Q: What does rigid-ion Morse (force field) give for ilmenite-type ZnGeO3 (under biaxial strain of -1% in the (10-10) plane)?
A: The strain energy is 2.251 meV per atom and the average in-plane stress (tensile positive) is -3.759 GPa.

Q: What does GGA-PBEsol give for YScSi2O7 (C2) (under biaxial strain of -0.8% in the (100) plane)?
A: The calculated bandgap energy is 4.81 eV.

Q: What does DFT-LDA give for alpha-Hg2MoO4 (C2/c) (+2.4% uniaxial strain along [001], other dimensions held)?
A: The average electron effective mass is 0.55 mₑ.

Experiment gives unstrained YPtSb (F-43m) a volume of 23.05 Å³/atom (diffraction).
Q: What does r2SCAN+SOC give for half-Heusler YPtSb (under biaxial strain of -1% in the (001) plane)?
A: The mean atomic volume is 23.5 A^3/atom.